Simulation summary

r²SCAN predicts that SrGaOsO5 (C2/c, #15) has a calculated lowest direct bandgap of 1.33 eV. HSE06 gives KGaH4 (I41/amd, #141) a calculated lowest direct bandgap of 5.57 eV, a crystal density of 2.04 g/cm^3 and an energy relative to competing phases of 12 meV/atom. HSE06 gives KNaIn2Te4 (I-4, #82) a calculated lowest direct bandgap of 2.01 eV, a crystal density of 4.13 g/cm^3 and an energy relative to competing phases of 33 meV/atom. r2SCAN+rVV10 gives Tl4TeO5 (I4/m) a calculated lowest direct bandgap of 1.44 eV. HSE06 gives Ra4Bi2O (I4/mmm) a calculated lowest direct bandgap of 1.07 eV and a crystal density of 7.79 g/cm^3. HSE06 gives RbSbTe2 (R-3m, #166) a calculated lowest direct bandgap of 1.63 eV. HSE06 gives KCuO2 (Cmcm) a calculated lowest direct bandgap of 3.36 eV. r²SCAN gives Föppl-structure Li2O2 a calculated lowest direct bandgap of 2.83 eV. Experiment gives it an optical gap of 3.0 eV (powder, 295 K, UV/Vis diffuse reflectance). r²SCAN predicts that Ag4MoO4 (F-43m, #216) has a calculated lowest direct bandgap of 2.81 eV. HSE06 gives B9P11 (Pm, #6) a calculated lowest direct bandgap of 2.04 eV. r2SCANh predicts that Li2HgGeO4 (I-42m, #121) has a calculated lowest direct bandgap of 2.85 eV, a crystal density of 6.26 g/cm^3 and an energy relative to competing phases of 20 meV/atom. HSE06+D3 gives LiBiS2 (I41/amd, #141) a calculated lowest direct bandgap of 1.12 eV, a crystal density of 5.75 g/cm^3 and an energy relative to competing phases of 12 meV/atom.